DFT results

According to r2SCAN, of the electrons alone, at long wavelengths, LaTe2O5Cl (No. 38) has a birefringence of 0.080 and a refractive index of 2.132.
According to r2SCAN, averaged at 300 K, LiYS2 (I41/amd) has a mean hole mass of 0.93 mₑ.
According to r2SCAN meta-GGA, Ti6C3O4 (No. 166) has an energy of formation of -2.05 eV/atom.
According to HSE06 hybrid DFT, Na2LiBP2 (P21/c) has a calculated least direct gap of 2.47 eV.
At the r2SCAN meta-GGA level, Al (No. 229) shows an energy of formation of 0.11 eV/atom.
According to DFT (PBEsol), TiWC2 (No. 194) has a net moment of 0.00 μB/atom.
At the r2SCAN+rVV10 level, Eu2SnCl6 (No. 139) shows a volume of 27.1 Å³/atom.
According to r2SCAN meta-GGA, PrPdCd4 (No. 187) (remark: 4f moments left out) has a net moment of 0.00 μB/atom.
According to BEEF-vdW, TiRe2Al (No. 225) has a volume of 14.8 Å³/atom.
At the r2SCAN meta-GGA level, beta-Y2Si2O7 (C2/m) shows a calculated band gap of 5.45 eV.
According to r2SCAN meta-GGA, ScIr3B2 (No. 191) (remark: the magnetic order is undecided) has a net moment of 0.00 μB/atom.
According to HSE06 hybrid DFT, NaBF4 (No. 88) has a calculated band gap of 10.50 eV.
According to r2SCAN+rVV10, K3BAs2 (C2/c) has a volume of 30.3 Å³/atom.
When ZrB2 (P6/mmm) is measured, the volume is 10.18 Å³/atom (diffraction). According to r2SCAN meta-GGA, AlB2-type ZrB2 has a volume of 10.3 Å³/atom.
According to an independent-particle absorption spectrum (r2SCAN+D4, shifted to HSE06's gap), Si4OCl4 (No. 6) (remark: by direct transitions alone, 0.28 eV above the indirect gap) has a photon energy at which absorption reaches 1 per μm of 2.25 eV.
At the r2SCAN+rVV10 level, LiLaPo2 (No. 164) shows a net moment of 0.00 μB/atom.
At the r2SCAN+rVV10 level, KAuS (No. 63) shows a calculated least direct gap of 2.62 eV.
At the r2SCAN+rVV10 level, ordered NaIn0.5Al0.5S2 (No. 82) (remark: without LO-TO splitting) shows a top optical phonon of 451 cm-1.
At the an independent-particle absorption spectrum (r2SCAN+D4, shifted to HSE06's gap) level, GeWO4 (No. 13) shows an electronic permittivity by independent particles of 5.10, a Abbe number of 14.4, a spread of the onset of absorption between polarisations of 0.26 eV, an absorption coefficient at 350 nm of 6.65 per μm and a calculated height of the onset of absorption above the band gap of 0.11 eV.
According to r2SCAN meta-GGA, Sc6Rh30Ge19 (No. 174) has an energy of formation of -0.73 eV/atom.
At the r2SCAN meta-GGA level, Laves phase Ti2Ni3Si shows a largest atomic moment of 0.57 μB, a magnetisation of 0.26 T and a size of the spin polarisation at Fermi level of 42 %.
According to r2SCAN meta-GGA, Ti3B4Sb (No. 187) has a phonon-limited resistivity at 300 K of 20.2 μΩ cm.
According to PBE0, GeF3 (No. 11) has an energy of formation of -2.34 eV/atom.
According to HSE06 hybrid DFT, AgNbS2 (P63mc) has a calculated band gap of 0.33 eV.